First-principles data

| formula | symmetry | case | theory | remark | result | observed |
|---|---|---|---|---|---|---|
| triclinic ordered In0.75Ga0.25P | P1 | - | PBEsol | - | calculated widest gap near the Fermi level 0.650 eV; calculated gap between filled and empty levels 0.650 eV | In0.75Ga0.25P (P63mc): band gap = 1.6 eV (nanostructure, 10 K, photoluminescence assigned to band-to-band emission) |
| tetragonal tungsten silicide | I4/mmm | (001)-oriented surface, 11.7 Å film | PBE | - | density of states within about 0.2 eV of the Fermi level 0.490 states/eV per atom | - |
| NbV | - | (010) film, about 14 Å thick ({110} on the underlying cubic axes) | PBEsol | - | density of states within about 0.2 eV of the Fermi level 1.448 states/eV per atom | - |
| fcc zirconium | - | (111)-oriented surface, 7.7 Å film | PBEsol | - | work function 4.44 eV | Zr (P63/mmc): work function = 3.93 eV (photoelectric) |
| hexagonal-diamond Ge | P63/mmc | (11-20) surface, 8.1 Å film, hydrogen-capped | PBE | - | electron affinity 3.33 eV | - |
| Y2O3 | R-3c | - | PBEsol | - | volume 14.3 Å³ per atom | Y2O3 (Ia-3): volume = 14.87 Å³/atom (diffraction) |
| trigonal Na3TaSb2O9 | P-3m1 | - | LDA | - | volume 11.9 Å³ per atom | - |
| rhombohedral ordered In0.4Al0.6As | R3m | (11-20)-oriented surface, 8.3 Å film | r2SCAN | doubtful: it includes the strain energy of another functional's geometry | surface energy 0.67 J/m² | - |
| Fe2NiAl3 | P-3m1 | - | EAM (force field) | - | bulk modulus 79 GPa | - |
| trigonal AlBN2 | P3m1 | neutral vacant B site (VB) (site 2 of 2), under -2% of biaxial strain in the (0001) plane (on the ordered crystal's own axes), 32-atom cell | PBEsol | - | mean outward shift of the defect site's first shell of neighbours 0.208 Å; largest shift of a host atom 0.283 Å | - |
| SbBN2 | P-3m1 | O substituting for N (next to 3 Sb), 1 in 16 | rev-vdW-DF2 | doubtful | net spin moment of the cell 0.396 μB; largest spin moment on one atom 0.064 μB | - |
| CoPd | - | (100) thin film, about 8 Å thick ({110} on the underlying cubic axes) | LDA | - | density of states within about 0.2 eV of the Fermi level 1.135 states/eV per atom; spin polarisation near the Fermi level -72.85 %; largest spin moment on one atom 1.997 μB | - |
| tetragonal Ba2Mg4Pb3Sb | P-4m2 | - | PBEsol | doubtful: the cell and its end members may not have kept one structure | energy of mixing from BaMg2Pb2 and BaMg2Sb2 in the P4/nmm structure 2.180 meV/atom | - |
| CsCl-type VMn | - | (110)-oriented surface, 8.0 Å film | LDA | doubtful | surface energy 3.62 J/m² | - |
| monoclinic Co3NiCu2 | C2/m | - | EAM (force field) | - | shear modulus (Hill average) 66.79 GPa; Young's modulus (Hill average) 176.1 GPa; Poisson's ratio (Hill average) 0.318; longitudinal speed of sound in a polycrystal 5.311 km/s; transverse speed of sound in a polycrystal 2.742 km/s; elastic Debye temperature 407.4 K | - |
| tetragonal LuBa2Cu3O6 | P4/mmm | (101)-oriented surface, 3.6 Å film | PBEsol | - | density of states within about 0.2 eV of the Fermi level 1.122 states/eV per atom | - |
| orthorhombic ordered Sn0.375Si0.625 | Amm2 | - | PBEsol | - | volume 24.9 Å³ per atom | - |
| monoclinic SnPbSi4Ge6 | Pm | neutral Pb interstitial (Pb_i), 24-atom cell, from the pure elements | LDA | doubtful: it includes the strain energy of another functional's geometry | defect formation energy 2.64 eV | - |
| zircon-type yttrium orthoarsenate | I41/amd | (110)-oriented surface, 7.5 Å film | HSE06@PBE | - | calculated smallest direct gap 5.488 eV | - |
| trigonal nickel(II) metaphosphate | P-31m | (11-20)-oriented surface, 9.0 Å film | r2SCAN | not the ground state | largest spin moment on one atom 1.720 μB | - |
| In2SeS | P3m1 | sheet, 3 layers | HSE06 | doubtful | electron affinity 4.47 eV | - |
| Mo4S5Se3 | P3m1 | - | LDA | - | calculated widest gap near the Fermi level 0.512 eV; calculated gap between filled and empty levels 0.512 eV | - |
| InAlSb2 | P3m1 | P substituting for Sb (site 3 of 6), 1 in 18 | r2SCAN | doubtful: it includes the strain energy of another functional's geometry | substitution energy -0.24 eV | - |
| rhombohedral ordered Na0.5Li0.5Cl | R-3m | (11-20)-oriented surface, 5.6 Å film | PBEsol | - | ionization potential 6.17 eV | - |